Computed values

According to r2SCAN+rVV10, RbLa2CuS6 (C2/c) has a volume of 25.1 Å³ per atom.
According to GGA-PBE, tetragonal K4TiS4 (No. 114) (spin-paired calculation) has a density of 1.99 g/cm³ and a cohesive energy of 3.66 eV/atom.
According to r2SCAN+rVV10, cubic W3Ni3C (No. 227) has a density of 14.84 g/cm³, an energy above competing phases of 76 meV/atom, a cohesive energy of 6.83 eV/atom and a states at Fermi level of 0.87 per eV per atom.
At the GGA-PBE level, monoclinic Cs2LuInBr6 (No. 14) shows a density of 4.16 g/cm³, an energy above competing phases of 0 meV/atom and a cohesive energy of 3.27 eV/atom.
At the r²SCAN level, SmThN2 (R-3m) shows a volume of 16.8 Å³ per atom.
According to GGA-PBE, rhombohedral Bi2Si3O9 (No. 146) has a net moment of 0.00 μB per atom.
At the r²SCAN level, CsSnF3 (R3m) shows a computed band gap of 3.66 eV.
At the r²SCAN level, hexagonal CaHgPb (No. 194) shows a volume of 28.5 Å³ per atom. In the lab, it shows a volume of 25.62 Å³/atom (diffraction).
At the r²SCAN level, VCrB4 (R-3m) shows a density of 5.21 g/cm³, an energy above competing phases of 10 meV/atom, a cohesive energy of 6.04 eV/atom and a states at Fermi level of 0.39 per eV per atom.
At the r2SCAN+rVV10 level, monoclinic Rb2CuHgCl6 (No. 15) shows a largest atomic moment of 0.58 μB, a magnetisation of 0.00 T and a lead of parallel spins over the best other order of -2 meV per magnetic atom.
At the r²SCAN level, tetragonal La2CoCu3Si4 (No. 134) shows a net moment of 0.00 μB per atom.
At the r2SCAN+D4 level, hexagonal zinc(II) iodide (No. 186) shows a net moment of 0.00 μB per atom.
At the r2SCAN+rVV10 level, CsOsTeO6 (P4122) shows an energy of formation of -1.40 eV per atom.
At the r²SCAN level, BiAlO3 (Pbcm) shows a volume of 14.8 Å³ per atom.
According to r2SCAN+rVV10, tetragonal MnCuP (No. 129) has an energy of formation of -0.35 eV per atom.
At the r2SCAN+U level, cubic Rb2KCoF6 (No. 225) (spin-paired calculation) shows an energy of formation of -2.75 eV per atom.
According to r²SCAN, tetragonal LiCuO2 (No. 131) has an energy of formation of -1.21 eV per atom.
According to r²SCAN, triclinic Rb2PdCr9S16 (No. 2) has a volume of 19.0 Å³ per atom.
According to PBEsol+DMFT at 600 K with a fixed double counting, NiCoSe2 (P4/nmm) (double counting: fixed, kelvin: 600) has a magnetic ions' share of the states at the poorer edge of the gap by DMFT, taken as 0 if there is no gap or a wide band sets it of 0.0 %.
At the r²SCAN level, tetragonal Cs2Mg4GeSb2 (No. 139) shows a net moment of 0.00 μB per atom.
At the GGA-PBE level, cubic Ti2CN (No. 227) shows a volume of 9.9 Å³ per atom.
At the r²SCAN level, spinel iron cobaltite shows a volume of 9.9 Å³ per atom.
According to GGA-PBE, tetragonal Ac2Pt2Pb (No. 127) has an energy of formation of -0.98 eV per atom.
At the AFQMC on the volume (with the RPA's size correction and r2SCAN's curve) level, tetragonal MgGa2GeN4 (No. 121) shows a volume by AFQMC of 11.60 Å³ per atom and a bulk modulus by AFQMC of 179 GPa.